Formula; Space group; Case; Theory; Remark; Result; expt.
B3Al2Sb5; I-4m2; +0.5% biaxial strain in the (001) plane; CHGNet 0.3.0 (machine-learned potential); doubtful: it relaxed to a cell whose proportions differ from the given one's by over 8%; "energy relative to the unstrained cell 0.144 meV/atom; mean in-plane stress, positive in tension 0.228 GPa"; -
Sr2Tl2NP; Pmmm; external pressure of 1 GPa; PET-OMat-S (machine-learned potential); -; volume 28.3 Å³/atom; -
TiNbN2; R-3m; -; LDA; doubtful: it includes the strain energy of another functional's geometry; formation energy -1.80 eV/atom; -
B1 indium nitride; -; -; LAK; -; calculated smallest direct gap 1.288 eV; InN (wurtzite, P63mc): band gap = 0.7 eV (298 K, approximate)
anatase titanium dioxide; -; optimized from the anatase prototype; r2SCAN; -; formation energy -3.37 eV/atom; formation enthalpy = -939.7 kJ/mol, or -3.246 eV/atom (anatase, 298 K)
SbSI; Pnma; +1.5% uniaxial strain along [001]; PBE+D3(BJ); -; "lattice constant a 8.408 Å; lattice constant b 4.043 Å; lattice constant c 10.25 Å; density 5.350 g/cm³; mean distance to the nearest neighbour 2.714 Å; shortest distance from Sb to its first shell of neighbours 2.509 Å"; "SbSI (Pnma): a = 8.52, b = 4.1, c = 10.13 Å (diffraction, on the paper's own axes); unstrained SbSI (Pnma): density = 5.33 g/cm³ (308 K, X-ray)"
Pb2Sc2Se5; P-3m1; -; LDA; doubtful: the gap is so narrow that the bands may be inverted; hole mass (harmonic mean over directions) 0.414 m_e; -
NaLiTaNbO6; C2; -1% equibiaxial strain in (100); HSE06@PBE; -; calculated smallest direct gap 5.942 eV; -
KBe3CoF9; P-6c2; -; r2SCAN; -; largest spin moment on one atom 2.780 μB; -
Cs4RhCuC4; P-3m1; (11-20) in-plane biaxial strain of +4.5%, no out-of-plane cell relaxation; PBEsol; -; "mean distance to the nearest neighbour 2.257 Å; shortest distance from C to its first shell of neighbours 1.297 Å; longest distance from C to its first shell of neighbours 1.297 Å"; -
TaTi3Zn2Si2; Cmme; -; PBEsol; -; volume 14.6 Å³/atom; -
ilmenite-type MnNiO3; -; -; SevenNet-0 (machine-learned potential); -; bulk modulus 146 GPa; -